## CO2 (space group Pnma), at 1 GPa
r2SCAN+D3(BJ)-ATM results
volume: 13 Å³/atom
expt.: CO2 (Pa-3) at ambient pressure: volume = 14.82 Å³/atom (150 K, diffraction)

## YbAg2Si2 (space group Fmmm)
PET-OMat-S (machine-learned potential) results
volume: 18 Å³/atom

## Ga2AlBSb4 (space group P3m1)
DFT-PBEsol results
volume: 26 Å³/atom

## Ti2CoAl3 (space group R-3m), at 8 GPa
DFT (r2SCAN) results
volume: 14 Å³/atom

## K3La3S3Te2Se (space group Cm)
DFT-PBEsol results
volume: 32 Å³/atom

## Hf2O (space group Pnnm)
PET-OMat-S (machine-learned potential) results
volume: 15 Å³/atom

## AgAl2S3I (space group Cm)
DFT-PBEsol results
volume: 24 Å³/atom

## Lu2CuAl3 (space group Cm)
hybrid DFT (HSE06) results
volume: 19 Å³/atom

## CdSnGeO4 (space group Pmc2_1)
hybrid DFT (HSE06) results
volume: 13 Å³/atom

## ZrNbBi (space group I4/mmm)
TM results
volume: 22 Å³/atom

## Ni2CuAl (space group I4/mmm)
DFT-PBEsol results
volume: 11 Å³/atom

## Fe5Ni3 (space group R32)
DFT-PBEsol results
volume: 11 Å³/atom

## BeGa2Te3Se (space group P1)
DFT-PBEsol results
volume: 26 Å³/atom

## tungsten digermanide (space group I4/mmm)
DFT (LDA) results
volume: 15 Å³/atom

## Ta2NbRu (space group P4/mmm), biaxial ε∥ = -1.5%, (100) plane
DFT-PBEsol results
volume: 16 Å³/atom

## Sn4Se5S3 (space group Cm)
hybrid DFT (HSE06) results
volume: 26 Å³/atom